Simulation summary

- KTeF5 [Pbcm]: r2SCAN+rVV10 volume 16.4 Å³ per atom [observed: volume 17.48 Å³/atom (diffraction)]